Calculated properties

Crystal  Symmetry  Case  experiment  Functional  Remark  Result
CuS3Ta  Amm2, orthorhombic  -  -  r2SCAN  -  mean density of states in a window of roughly ±0.2 eV centred on EF 0.357 states/eV per atom
N2TaV  P3m1, trigonal  -  -  r2SCAN  doubtful: it includes the strain energy of another functional's geometry  E_f -0.96 eV per atom
YScGaN3  P3m1  -  -  PET-OMAD-S+D3(BJ) (machine-learned potential)  -  lowest optical phonon frequency at Γ (imaginary shown as negative) 107.1 cm-1
AuLi  Pm-3m, cubic  lattice fixed to that of AuMg  -  PBEsol  -  mean density of states in a window of roughly ±0.2 eV centred on EF 0.226 states/eV per atom; avg. Fermi velocity vF 11.12 10⁵ m/s
h-BN  -  (0001) in-plane biaxial strain of -1.5%, no out-of-plane cell relaxation  unstrained BN (hexagonal, P63/mmc): band gap 6.4 eV (approximate)  GW (G₀W₀@PBE)  -  computed VBM–CBM gap 5.13 eV
AlGaInSb3  P3m1, trigonal  -  -  PET-OMAD-S (machine-learned potential)  -  bulk modulus K 47 GPa
AsGa3Sb2  I-4m2, tetragonal  under uniaxial strain of -1.2% in the [001] direction  -  PBEsol  -  mean lateral strain ε_lat 0.400 %
CdO3Si  Cm, monoclinic  -  CdO3Si (monoclinic, P21/c): formation enthalpy -1189 kJ/mol (298 K)  SevenNet-0 (machine-learned potential)  -  E_f -1.82 eV per atom
WC-type NTa  -  (0001) in-plane biaxial strain of +3%, no out-of-plane cell relaxation  -  SevenNet-0 (machine-learned potential)  without LO-TO splitting  highest optical phonon frequency at Γ 457 cm-1
AuCuIn2Sn4  P-3m1, trigonal  -  -  PET-OMat-S (machine-learned potential)  -  shear modulus (VRH average) 9.98 GPa; E_Hill 27.11 GPa; single-crystal elastic constant C11 53.01 GPa; single-crystal elastic constant C12 32.14 GPa; single-crystal elastic constant C13 25.83 GPa; single-crystal elastic constant C33 31.41 GPa
PtSn4  Ccce, orthorhombic  -  -  revTPSS  -  mean density of states in a window of roughly ±0.4 eV centred on EF 0.335 states/eV per atom
ordered In0.25Ga0.75Se0.75S0.25  P3m1, trigonal  -  -  PBE+D3(BJ)  -  effective mass of electrons 0.12 m₀
YNi  Pm-3m  -  -  PET-OMat-S (machine-learned potential)  -  total energy with respect to the Pnma structure 62.78 meV atom⁻¹
NbNiS4  P-6m2, hexagonal  +1.2% biaxial strain parallel to (0001)  -  PBE+D3(BJ)  -  computed VBM–CBM gap 0.00 eV
BaHg2As2  I4/mmm  -  -  PBE+D3+SOC  -  mean density of states in a window of roughly ±0.2 eV centred on EF 0.364 states/eV per atom
ordered W0.5Mo0.5NBr  P-6m2, hexagonal  external pressure of 5 GPa  -  PBE  -  mean density of states in a window of roughly ±0.2 eV centred on EF 0.643 states/eV per atom
SnGeSi2O8  C2  +0.8% uniaxial strain along [100]  -  PBEsol  -  harmonic average of the effective mass of holes over crystal directions 3.393 m₀; E_strain -0.012 meV atom⁻¹; uniaxial stress σ (positive in tension) 0.223 GPa
ordered GaTe0.5Se0.5  R-3m, rhombohedral  (11-20) in-plane biaxial strain of +2%, no out-of-plane cell relaxation  -  PBEsol  -  average distance from each atom to its closest neighbor 2.809 Å; shortest Te–neighbor distance in the first coordination shell 2.901 Å; first-shell Te bond distance (max.) 2.920 Å
cubic GeTe  Fm-3m  -  GeTe (R3m): longitudinal speed of sound 2.98 km/s (polycrystal, 300 K, resonant ultrasound), transverse speed of sound 1.8 km/s (polycrystal, resonant ultrasound spectroscopy); GeTe (trigonal, distorted NaCl, R3m): Debye temperature 205 K (calorimetric, three-dimensional Debye fit, 50 K to room temperature)  PET-OMat-S (machine-learned potential)  -  vL (polycrystal) 3.473 km/s; isotropic aggregate VS 2.165 km/s; θD from elastic constants 236.8 K
MgPbS2  Pmmn  -2% uniaxial strain along [100]  -  PBEsol  -  E_strain 2.527 meV atom⁻¹; uniaxial stress σ (positive in tension) -1.835 GPa
NbSSe  -  free-standing 2D crystal, isotropic in-plane strain of +1.5%  -  LDA  without LO-TO splitting  highest optical phonon frequency at Γ 362 cm-1
TaWB2  R-3m  on the lattice of TaWC2  -  PBE  -  mean density of states in a window of roughly ±0.2 eV centred on EF 0.317 states/eV per atom; avg. Fermi velocity vF 5.491 10⁵ m/s
ordered Ge0.5Sn0.25Si0.25O2  Immm, orthorhombic  -2.4% biaxial strain parallel to (010)  -  rigid-ion Morse (force field)  -  mean atomic volume 9.5 Å³ per atom
ordered ZnSe0.4Te0.6  R3m, rhombohedral  -  -  PBEsol  -  harmonic average of the effective mass of holes over crystal directions 0.191 m₀